Calculated properties

Calculations on Tl₂In₃Cl₂Br₃ in Cm with PET-MAD-S 1.6 (machine-learned potential) yield a GH of 4.93 GPa, a modulus of elasticity (Hill average) of 13.65 GPa, a highest Γ-point phonon frequency of the simulation cell of 125.4 cm⁻¹, a ν (Hill average) of 0.384, a longitudinal acoustic velocity (polycrystalline average) of 2.271 km/s and a shear sound speed (polycrystalline) of 0.986 km/s.

Calculations on TiHf₂CN₂ in I4mm with DFT (PBEsol) yield a calculated energy band gap of 0.00 eV.

Calculations on 3R-WS₂ in R3m (-1.2% [11̄00] uniaxial strain) with rev-vdW-DF2 (remark: without LO-TO splitting) yield a highest Γ-point phonon frequency of 428 cm⁻¹. When WS2 (P63/mmc) is measured, the highest zone-centre phonon is 438 cm⁻¹ (at 300 K, by infrared reflectance, on a pressed pellet).

Calculations on Al₃PAsSb in Cm (pressure: 1 GPa) with DD-RSH-CAM yield a calculated energy band gap of 1.46 eV.